- BiCsZn (P4/nmm): r2SCAN+rVV10 modulus of rigidity 9 GPa, Young's modulus (Y) 23 GPa
- ordered Mg$_{0.5}$Hg$_{0.5}$SnP$_{2}$ (I-4): r2SCAN+rVV10 modulus of rigidity 30 GPa, Young's modulus (Y) 79 GPa
- AsNd5Te4 (I4/mmm): r2SCAN+rVV10 modulus of rigidity 32 GPa, Young's modulus (Y) 82 GPa
- Sc2OsPt (Fm-3m): r2SCAN+rVV10 modulus of rigidity 75 GPa, Young's modulus (Y) 198 GPa
- CuO$_{12}$P$_{3}$V$_{2}$ (C2): r2SCAN+U modulus of rigidity 52 GPa, Young's modulus (Y) 136 GPa
- MoO$_{4}$Sc (Pbcn): r2SCAN+U modulus of rigidity 85 GPa, Young's modulus (Y) 221 GPa
- Ag$_{3}$Y$_{2}$ (I4/mmm): r2SCAN modulus of rigidity 27 GPa, Young's modulus (Y) 73 GPa
- TaVW (P4/nmm): r2SCAN modulus of rigidity 50 GPa, Young's modulus (Y) 139 GPa
- CuAu-ordered Ga$_{0.5}$Al$_{0.5}$As: r2SCAN modulus of rigidity 46 GPa, Young's modulus (Y) 115 GPa
- Hf6N (P-31m): r2SCAN modulus of rigidity 79 GPa, Young's modulus (Y) 197 GPa
- GeP$_{2}$Rb$_{2}$ (Ibam): r2SCAN+rVV10 modulus of rigidity 10 GPa, Young's modulus (Y) 27 GPa
- Nb6RhPd (Pm-3): r2SCAN modulus of rigidity 84 GPa, Young's modulus (Y) 222 GPa
- FeLaO$_{6}$Te (P-31c): r2SCAN modulus of rigidity 55 GPa, Young's modulus (Y) 146 GPa
- BiK$_{2}$Sn (P2$_{1}$/m): r2SCAN modulus of rigidity 10 GPa, Young's modulus (Y) 26 GPa
- CuFe$_{2}$O$_{12}$P$_{3}$ (P-1): r2SCAN+U modulus of rigidity 55 GPa, Young's modulus (Y) 143 GPa
- MoTi (Cmmm): PBEsol modulus of rigidity 49 GPa, Young's modulus (Y) 136 GPa
- AgCuGeTe$_{4}$Zn (I-4): r2SCAN modulus of rigidity 20 GPa, Young's modulus (Y) 54 GPa
- SiSeS (P21/c): r2SCAN+rVV10 modulus of rigidity 9 GPa, Young's modulus (Y) 24 GPa
- BaZn2(AsO4)2 (P21/c): r2SCAN modulus of rigidity 19 GPa, Young's modulus (Y) 51 GPa
- BiCaRh (Pnma): r2SCAN+rVV10 modulus of rigidity 28 GPa, Young's modulus (Y) 75 GPa
- Zr2Ta2C3 (C2/m): r2SCAN modulus of rigidity 150 GPa, Young's modulus (Y) 367 GPa
- Co$_{2}$CrGa (Fm-3m): r2SCAN modulus of rigidity 94 GPa, Young's modulus (Y) 246 GPa
- Nb4Ni5Sn5 (I-4): r2SCAN modulus of rigidity 71 GPa, Young's modulus (Y) 182 GPa
- hafnium(IV) oxide (P4$_{2}$/nmc): r2SCAN modulus of rigidity 64 GPa, Young's modulus (Y) 173 GPa; vs observed: HfO2 (P21/c): shear modulus 109.2 GPa (powder, sonic resonance at room temperature); HfO2 (monoclinic, P21/c): Young's modulus 246 GPa (ceramic, 298 K)